Computed values

Calculations on zirconium incorporated on the niobium sublattice in NbSr₂O₄ in I4/mmm (substitution level 1/5) with r²SCAN yield a unit-cell parameter a of 4.039 Å, a c-axis length of 12.67 Å, a doped-site bond distance d_avg, averaged over the 6 nearest neighbours of 2.074 Å and a change in average atomic volume of 1.196 %. With r²SCAN, we obtain for As substituting for Se (site 2 of 4) in MgCd5Se6 in R3 (1 in 12) a unit-cell parameter a of 7.446 Å, a c-axis length of 21.30 Å, a doped-site bond distance d_avg, averaged over the 4 nearest neighbours of 2.602 Å and a change in average atomic volume of -0.118 %. With r²SCAN, we obtain for Mg substituting for Al in MnAl in Pm-3m (1 in 16) a unit-cell parameter a of 3.045 Å, a doped-site bond distance d_avg, averaged over the 8 nearest neighbours of 2.678 Å and a change in average atomic volume of 1.354 %. With GGA-PBEsol, we obtain for Mn₄HfP₂ in P4₂/mnm a unit-cell parameter a of 6.766 Å, a c-axis length of 3.608 Å, a mass density of 9.252 g/cm3, an average nearest-neighbour interatomic distance of 2.283 Å and a shortest nearest-neighbor distance of 2.210 Å. With r²SCAN, we obtain for lanthanum incorporated on the yttrium sublattice in SnPtY in P31m (substitution level 1/9) a unit-cell parameter a of 7.506 Å, a c-axis length of 4.040 Å, a doped-site bond distance d_avg, averaged over the 11 nearest neighbours of 3.239 Å and a change in average atomic volume of 1.186 %. With HSE06, we obtain for TlCuZrSe3 in Cmcm a unit-cell parameter a of 3.875 Å, a lattice constant b of 14.78 Å, a c-axis length of 10.17 Å, a mass density of 6.798 g/cm3, an average nearest-neighbour interatomic distance of 2.625 Å and a shortest nearest-neighbor distance of 2.419 Å. When it is measured, a = 3.847, b = 14.381, c = 10.15 Å (single crystal, single-crystal X-ray diffraction, on the paper's own axes). Calculations on iodine incorporated on the sulfur sublattice (site 2 of 7) in Sn₃Pb₄S₇ in Cm (substitution level 1/21) with GGA-PBEsol yield a unit-cell parameter a of 7.185 Å, a lattice constant b of 4.107 Å, a c-axis length of 24.16 Å, a doped-site bond distance d_avg, averaged over the 6 nearest neighbours of 3.217 Å and a change in average atomic volume of 1.988 %. With r²SCAN, we obtain for Nb12InAl3 in Pmmm a unit-cell parameter a of 5.203 Å, a lattice constant b of 5.236 Å and a c-axis length of 10.39 Å. With r²SCAN, we obtain for TaCo2Al5 in I4/mmm a unit-cell parameter a of 3.893 Å, a c-axis length of 14.24 Å, a mass density of 6.675 g/cm3, an average nearest-neighbour interatomic distance of 2.475 Å and a shortest nearest-neighbor distance of 2.382 Å. With r²SCAN, we obtain for Sc3GaCN in P-3m1 a unit-cell parameter a of 3.245 Å. With r²SCAN, we obtain for Ge substituting for In in ScPtPdIn in F-43m (1 in 8) a unit-cell parameter a of 6.516 Å, a doped-site bond distance d_avg, averaged over the 8 nearest neighbours of 2.739 Å and a change in average atomic volume of -0.945 %. Calculations on PtIr₈ in I4/mmm with r²SCAN yield a unit-cell parameter a of 8.182 Å and a c-axis length of 3.851 Å.